| Compound | Symmetry | Case | Theory | Remark | Result | measured |
|---|---|---|---|---|---|---|
| tetragonal Y2PCl3 | P4/mmm | - | PBEsol | - | DOS near EF (about ±0.2 eV) 0.241 states/eV per atom | - |
| Ti3Nb2N5 | R-3m | -3.6% biaxial strain in the (10-10) plane, other dimensions held | PBE | - | DOS near EF (about ±0.2 eV) 0.376 states/eV per atom; strain energy per atom 62.68 meV per atom; mean biaxial stress (tension positive) -29.89 GPa | - |
| monoclinic Ni2ZrHfSi4 | Pm | +3% biaxial strain in the (001) plane, other dimensions held | RPBE | - | DOS near EF (about ±0.2 eV) 0.316 states/eV per atom | - |
| WMoNi5Ir | Amm2 | - | PBEsol | - | DOS near EF (about ±0.2 eV) 0.790 states/eV per atom | - |
| trigonal Ge2VSbTe5 | P3m1 | - | rev-vdW-DF2 | - | DOS near EF (about ±0.2 eV) 0.445 states/eV per atom; DOS spin polarization near EF 90.53 %; largest on-site spin moment 2.106 Bohr magnetons | - |
| monoclinic Ni3PdGe2Si2 | Pm | +1.6% biaxial strain in the (100) plane | r2SCAN | - | DOS near EF (about ±0.2 eV) 0.281 states/eV per atom | - |
| FeAl | Pm-3m | - | r2SCAN | - | DOS near EF (about ±0.2 eV) 1.031 states/eV per atom; mean Fermi velocity ⟨vF⟩ 3.193 10⁵ m/s; DOS spin polarization near EF -81.66 %; largest on-site spin moment 0.867 Bohr magnetons | ordered moment 0 μB (for Fe) |
| trigonal ReMoS3Te | P3m1 | - | PBE+D3(BJ) | - | DOS near EF (about ±0.2 eV) 0.484 states/eV per atom; DOS spin polarization near EF 5.79 %; largest on-site spin moment 0.227 Bohr magnetons | - |
| MnS | P63/mmc | at 2 GPa | PBEsol | - | DOS near EF (about ±0.2 eV) 0.571 states/eV per atom; mean Fermi velocity ⟨vF⟩ 3.895 10⁵ m/s; DOS spin polarization near EF -21.57 %; largest on-site spin moment 1.897 Bohr magnetons | MnS (Fm-3m) at ambient pressure: ordered moment 4.54 μB (for Mn, at 4.2 K, by neutron diffraction) |
| hexagonal SnIn | P63/mmc | - | PBE+D3 | doubtful | DOS near EF (about ±0.2 eV) 0.549 states/eV per atom; mean Fermi velocity ⟨vF⟩ 10.82 10⁵ m/s | - |
| TiCoAl2 | R-3m | - | PBE | - | DOS near EF (about ±0.2 eV) 1.138 states/eV per atom; mean Fermi velocity ⟨vF⟩ 2.401 10⁵ m/s; DOS spin polarization near EF -23.63 %; largest on-site spin moment 0.772 Bohr magnetons; direction-averaged Drude plasma frequency 4.033 eV; intraband plasma energy for polarisation parallel to the basal plane 3.986 eV | - |
| tetragonal MnAgSrAs2 | I-4m2 | - | PBEsol | - | DOS near EF (about ±0.2 eV) 0.282 states/eV per atom; DOS spin polarization near EF 51.89 %; largest on-site spin moment 3.648 Bohr magnetons | - |
| SnCuO2 | P4mm | - | LDA | - | DOS near EF (about ±0.2 eV) 0.367 states/eV per atom; mean Fermi velocity ⟨vF⟩ 3.707 10⁵ m/s | - |
| tetragonal PdIrGe | P4/nmm | - | r2SCAN | - | DOS near EF (about ±0.2 eV) 0.625 states/eV per atom | - |
| orthorhombic VRuO4 | Cmmm | +1.5% biaxial strain in the (001) plane | PBEsol | - | DOS near EF (about ±0.2 eV) 0.536 states/eV per atom; strain energy per atom 6.262 meV per atom; mean biaxial stress (tension positive) 7.007 GPa | - |
| rhombohedral Ga2Zn2C3 | R3m | - | revTPSS | - | DOS near EF (about ±0.2 eV) 0.466 states/eV per atom | - |